PtCo2NiB4 [Pm], -1% biaxial strain in the (100) plane
functional: r²SCAN
DOS within ~0.2 eV of E_F: 0.486 states/eV per atom
energy difference ΔE with respect to the unstrained lattice: 2.050 meV atom⁻¹
mean in-plane stress (negative in compression): -3.781 GPa

Pt3AlPb2I2 [Imm2]
functional: LDA
DOS within ~0.2 eV of E_F: 0.385 states/eV per atom

CuSi₂ [I4/mcm, #140]
functional: r²SCAN
DOS within ~0.2 eV of E_F: 0.390 states/eV per atom

TiTaGe2 [Cmmm]
functional: revPBE
DOS within ~0.2 eV of E_F: 0.501 states/eV per atom
avg. Fermi velocity v_F: 4.470 10⁵ m/s

niobium metal (Nb) [Im3̄m, #229], at 9 gigapascals
functional: PW91
DOS within ~0.2 eV of E_F: 1.432 states/eV per atom
avg. Fermi velocity v_F: 5.884 10⁵ m/s
isotropically averaged Drude plasma energy: 9.837 eV
ρ × λ (directional average): 3.688 10⁻¹⁶ Ω m²
measured: Nb (Im-3m) at ambient pressure: plasma energy = 7.91 eV (from infrared Drude fit, optical), product of resistivity and mean free path = 3.7 10⁻¹⁶ Ω m² (the empirical constant of Goodman and Kuhn)

Al₂MnVB₂ [Amm2, #38]
functional: GGA-PBE
DOS within ~0.2 eV of E_F: 0.429 states/eV per atom
spin polarization around the Fermi energy: 31.56 %
largest atomic spin magnetic moment: 0.830 Bohr magnetons

CoRu₂W [P4/mmm, #123], same cell size and shape as TaRu₂Co
functional: GGA-PBEsol
DOS within ~0.2 eV of E_F: 0.852 states/eV per atom
avg. Fermi velocity v_F: 4.030 10⁵ m/s
largest atomic spin magnetic moment: 0.000 Bohr magnetons
isotropically averaged Drude plasma energy: 5.768 eV
basal-plane Drude plasma energy ħω_p: 5.941 eV
intraband plasma energy for polarisation parallel to the c axis: 5.407 eV

TaCa₃CAs₂ [P6̄m2, #187]
functional: rSCAN
DOS within ~0.2 eV of E_F: 0.525 states/eV per atom

Sn₂NiCu₂Ag₃ [Pmm2, #25], -0.75% equibiaxial strain in (001)
functional: r²SCAN
DOS within ~0.2 eV of E_F: 0.331 states/eV per atom
energy difference ΔE with respect to the unstrained lattice: 0.808 meV atom⁻¹
mean in-plane stress (negative in compression): -0.989 GPa

PbCa₂BaSe [P4/mmm, #123]
functional: r²SCAN
DOS within ~0.2 eV of E_F: 0.149 states/eV per atom

MnBN2 [P-3m1], at 8 GPa
functional: rev-vdW-DF2
DOS within ~0.2 eV of E_F: 0.531 states/eV per atom

Sn₂CGe [R3m, #160]
functional: r²SCAN
DOS within ~0.2 eV of E_F: 0.161 states/eV per atom
avg. Fermi velocity v_F: 4.548 10⁵ m/s